| formula | symmetry | case | theory | remark | calculated band gap [eV] | lab value |
|---|---|---|---|---|---|---|
| Mo2 V9 | #12 | - | HSE06 | - | 0.0 | - |
| Al2 B3 Ga1 N6 | #157 | (10-10)-oriented surface, 4.3 Å thick film | HSE06@PBE | - | 3.2 | - |
| N2 O1 Zr2 | #12 | (100)-oriented surface, 15.6 Å thick film | HSE06 | - | 2.2 | - |
| Cu1 La1 Ni1 Si2 | #129 | - | r2SCAN | - | 0.0 | - |
| Ba2 Ga1 Pt1 | #160 | (11-20)-oriented surface, 9.0 Å thick film | HSE06 | - | 0.0 | - |
| Sr2PdNiAs4 | Pm | - | HSE06 | - | 0.0 | - |
| Ge1 Sc2 Te4 | #119 | (100)-oriented surface, 5.8 Å thick film | HSEsol | - | 1.4 | - |
| Al2 Ge1 S1 | #122 | (110)-oriented surface, 9.9 Å thick film | WC | - | 0.5 | - |
| O3 Pd1 Ra2 | #71 | (001)-oriented surface, 20.2 Å thick film | HSE12s | - | 2.0 | - |
| MoSi3C4 | Cm | (010) surface, 4.6 Å film | HISS | doubtful | 0.6 | - |
| Ca2 Cu3 Ga1 | #194 | (10-10)-oriented surface, 13.8 Å thick film | HISS | - | 0.0 | - |
| Ru2 Si2 U1 | #139 | - | HSE06 | not the ground state | 0.0 | band gap 0 eV (a metal, no gap) |
| As1 Be2 P1 Sr1 | #107 | - | GLLB-SC | - | 1.6 | - |
| C1 Ga2 Mn2 Sc2 | #12 | - | GAM | - | 0.0 | - |
| Mg3La2Pd2 | C2/m | - | HSE06 | - | 0.0 | - |
| CrSCl | P3m1 | sheet, 3 layers | HSE06 | - | 1.7 | - |
| MgHfNiZn | F-43m | (110) surface, 11.1 Å film | HISS+SOC | - | 0.0 | - |
| Cr2 Mn1 O8 Te1 | #65 | (100)-oriented surface, 9.5 Å thick film | PBEsol+DMFT | not the ground state | 0.0 | - |
| Sn2InSbSe5 | Cmc21 | - | rVV10 | - | 0.7 | - |
| Al1 Ce2 Ru2 | - | slab cut parallel to the (010) plane, around 10 angstroms thick, outermost cerium swapped out for lutetium | HSE12s | - | 0.0 | - |
| MgYPdAg | F-43m | (110) surface, 16.8 Å film | HSE06 | - | 0.0 | - |
| Al1 Mg3 Sr4 | #123 | (110)-oriented surface, 8.6 Å thick film | HSE06 | - | 0.0 | - |
| La2 Mg1 Y1 | #99 | (110)-oriented surface, 5.2 Å thick film | r2SCAN | - | 0.0 | - |
| alpha-copper divanadate | - | (010)-oriented surface, 10.2 Å thick film | HSE06 | not the ground state | 2.6 | bulk Cu2V2O7 (Fdd2): band gap 2.13 eV (powder, diffuse reflectance) |